DFT results

LiIn5S4Se4 (P-42m) (-2% uniaxial strain along [110]) was studied in r²SCAN, where its mean electron mass equals 0.19 m_e.
tetragonal Al4Ni5W (No. 123) (+3% (001) biaxial strain, out-of-plane dimension fixed) was studied in HSE06, where its calculated band gap equals 0.00 eV.
When unstrained HfO2 (P21/c) is measured, the volume is 11.53 Å³/atom (diffraction). Within MS-PBEl, orthorhombic HfO2 (No. 60) (+0.75% axial strain in the [001] direction) is found to have a volume of 12.3 Å³/atom.
Ta4V5 (P-3m1) (on the lattice of Ta4Nb5) was studied in HSE12s, where its net moment equals 1.17 μB/atom.
Within r²SCAN, rhombohedral Ag3AsS3Te (No. 160) is found to have a hole mass (harmonic mean over directions) of 0.945 m_e.
Within TPSSh, monoclinic AlGaInSb3 (No. 8) (+3% axial strain in the [001] direction) is found to have a calculated smallest direct gap of 0.775 eV.
Within MACE-MPA-0 (machine-learned potential), W2CoNiAl4 (P4/mmm) is found to have an elastic constant C44 of 104.1 GPa, a Poisson's ratio (Hill average) of 0.347, a longitudinal speed of sound in a polycrystal of 5.511 km/s, a transverse speed of sound in a polycrystal of 2.670 km/s and an elastic Debye temperature of 376.6 K.
orthorhombic PtRu5CoTa5 (No. 44) was studied in r²SCAN, where its longest distance from Ru to its first shell of neighbours equals 3.093 Å.
Within r²SCAN, orthorhombic ordered Al0.625Ga0.375N (No. 21) (-0.75% axial strain in the [100] direction) is found to have a volume of 8.6 Å³/atom.
Within r²SCAN, RbKAg2Te2 (P-3m1) is found to have a mean electron mass of 0.11 m_e.
Within PET-MAD-S 1.6 (machine-learned potential), Sr2PdGa3 (P63/mmc) (remark: without LO-TO splitting) is found to have a top optical phonon of 189 cm-1.
Within PBEsol, Mn3NbCd8 (P3m1) (at 10 GPa) is found to have a net moment of 0.72 μB/atom.
Within PBEsol, monoclinic Co3Fe2Mn2 (No. 8) is found to have an energy of formation of 0.10 eV/atom.
Within r²SCAN, cubic Ir7Hf (No. 225) is found to have a density of states within about 0.2 eV of the Fermi level of 0.694 states/eV per atom, a shear modulus (Hill average) of 198.2 GPa, a Young's modulus (Hill average) of 497.6 GPa, an elastic constant C11 of 541.4 GPa, an elastic constant C12 of 237.7 GPa and an elastic constant C44 of 236.9 GPa.
tetragonal Ga4Mn3PdY2 (No. 115) was studied in AM05, where its calculated band gap equals 0.00 eV.
rhombohedral InAg2RhLa4 (No. 166) was studied in rMS-RPBEl (remark: doubtful: it includes the strain energy of another functional's geometry), where its energy of formation equals -0.48 eV/atom.